* NbTiMo2Si8 (Pm): optB88-vdW DOS near EF (about ±0.4 eV) 0.527 states/eV per atom
* HfNb3Se5O3 (Pmm2): DFT (PBE) DOS near EF (about ±0.4 eV) 0.331 states/eV per atom
* CoNiSb6 (C2/m), biaxial ε∥ = -2%, (001) plane: DFT (PBE) DOS near EF (about ±0.4 eV) 0.397 states/eV per atom, E_strained − E_unstrained 9.497 meV/atom, avg. in-plane stress (+ = tension) -3.227 GPa
* ordered Ta0.5Nb0.5C (Fd-3m): LDA (VWN) DOS near EF (about ±0.4 eV) 0.341 states/eV per atom
* WMo2ReS8 (P-6m2), +3% uniaxial deformation along [11-20], cell otherwise fixed: GFN1-xTB (tight binding) DOS near EF (about ±0.4 eV) 0.203 states/eV per atom, E_strained − E_unstrained 6.820 meV/atom, tension-positive uniaxial stress 4.109 GPa
* ordered MoSe0.75Te1.25 (Pm), biaxial ε∥ = +2%, (001) plane: DFT (PBE) DOS near EF (about ±0.4 eV) 0.367 states/eV per atom
* GeTi2O4 (Fd-3m): DFT (r2SCAN) DOS near EF (about ±0.4 eV) 0.497 states/eV per atom, spin polarization near the Fermi level 88.99 %, largest on-site spin moment 0.705 Bohr magnetons
* Pb6C5Ge (P3m1): rVV10 DOS near EF (about ±0.4 eV) 0.345 states/eV per atom
* Co2Ni3Si10 (Immm), uniaxially strained by -3% along [100]: DFT (PBEsol) (remark: doubtful: the average over energy may be far from the value at the Fermi level itself, and can even change the other way) DOS near EF (about ±0.4 eV) 0.166 states/eV per atom
* In4Ga2N3As3 (Cm): DFT (LDA) DOS near EF (about ±0.4 eV) 0.127 states/eV per atom
* GeSi5C5Sn (P3m1), -1% biaxial strain in the (0001) plane: GFN1-xTB (tight binding) DOS near EF (about ±0.4 eV) 0.085 states/eV per atom, E_strained − E_unstrained 3.169 meV/atom, avg. in-plane stress (+ = tension) -3.608 GPa
* Li2CuO2 (Immm): revPBE DOS near EF (about ±0.4 eV) 0.113 states/eV per atom, spin polarization near the Fermi level -3.81 %, largest on-site spin moment 0.567 Bohr magnetons [measured: ordered moment = 0.96 μB (for Cu, with the whole moment ascribed to copper, at 1.5 K, by neutron diffraction, on a powder)]
* ordered Hf0.25Ti0.75Si2 (C222): PBE+SOC DOS near EF (about ±0.4 eV) 0.351 states/eV per atom
* TiMo2NiGe8 (Pm): SCAN DOS near EF (about ±0.4 eV) 0.344 states/eV per atom
* TaMo3Te8 (P-6m2): DFT (LDA) (remark: doubtful) DOS near EF (about ±0.4 eV) 0.267 states/eV per atom
* ordered NiIn1.25Ga0.75 (P-43m): AM05 (remark: doubtful) DOS near EF (about ±0.4 eV) 0.400 states/eV per atom
* ReW2O9 (P-3m1), -3% uniaxial deformation along [11-20], cell otherwise fixed: SCAN DOS near EF (about ±0.4 eV) 0.136 states/eV per atom, E_strained − E_unstrained 18.00 meV/atom, tension-positive uniaxial stress -14.14 GPa
* V7WCN5 (Amm2), +3.6% [100]/[010] shear strain: DFT (r2SCAN) DOS near EF (about ±0.4 eV) 0.471 states/eV per atom, E_strained − E_unstrained 8.509 meV/atom, tangential stress 7.588 GPa
* NbV3O8 (Cmmm): DFT (PBE) DOS near EF (about ±0.4 eV) 0.451 states/eV per atom, spin polarization near the Fermi level 92.09 %, largest on-site spin moment 1.068 Bohr magnetons
* Ti6NbN7 (R-3m), -1.5% uniaxial strain along [0001]: DFT (PBE) DOS near EF (about ±0.4 eV) 0.428 states/eV per atom, E_strained − E_unstrained 2.745 meV/atom, tension-positive uniaxial stress -5.716 GPa
* Ru7B3 (P6_3mc), biaxial ε∥ = +2%, (10-10) plane: DFT (r2SCAN) DOS near EF (about ±0.4 eV) 0.860 states/eV per atom, E_strained − E_unstrained 13.48 meV/atom, avg. in-plane stress (+ = tension) 9.163 GPa
* Zr5NbN6 (P-3m1), in the unit cell of Ti5NbN6: PBE+SOC DOS near EF (about ±0.4 eV) 0.283 states/eV per atom
* NbTi3Si8 (Pmm2), uniaxially strained by -2% along [100]: rSCAN (remark: doubtful: the average over energy may be far from the value at the Fermi level itself, and can even change the other way) DOS near EF (about ±0.4 eV) 0.292 states/eV per atom
* HfTa3Si4 (Pmmn): DFT (PBEsol) DOS near EF (about ±0.4 eV) 0.424 states/eV per atom
* Al2NP (Amm2): PBE+D3(BJ) DOS near EF (about ±0.4 eV) 0.048 states/eV per atom
* TaGeC2 (P3m1): revPBE DOS near EF (about ±0.4 eV) 0.188 states/eV per atom
* MoCr3O8 (P2/m), -2.4% uniaxial deformation along [001], cell otherwise fixed: LAK DOS near EF (about ±0.4 eV) 0.263 states/eV per atom, spin polarization near the Fermi level 78.94 %, largest on-site spin moment 2.540 Bohr magnetons
* gamma-Co2SiO4, uniaxially strained by -1% along [001]: DFT (PBE) DOS near EF (about ±0.4 eV) 0.593 states/eV per atom, spin polarization near the Fermi level -97.78 %, largest on-site spin moment 2.592 Bohr magnetons, E_strained − E_unstrained 0.691 meV/atom, tension-positive uniaxial stress -2.190 GPa [measured: unstrained Co2SiO4 (Pnma): ordered moment = 3.87 μB (single crystal, for Co, Co1 site (4a), neutron diffraction)]
* PdPt2Co3O6 (C2/m): DFT (PBE) DOS near EF (about ±0.4 eV) 0.269 states/eV per atom
* TiSSe (P6_3mc): DFT (PBEsol) (remark: doubtful) DOS near EF (about ±0.4 eV) 0.386 states/eV per atom
* Co5Ag6Au (P3m1), in the unit cell of Co5Ag6Cu: DFT (PBE) DOS near EF (about ±0.4 eV) 0.769 states/eV per atom, spin polarization near the Fermi level -61.79 %, largest on-site spin moment 1.850 Bohr magnetons
* Pt3Pd4NiSi8 (Pm), uniaxially strained by +1.5% along [100]: DFT (r2SCAN) DOS near EF (about ±0.4 eV) 0.240 states/eV per atom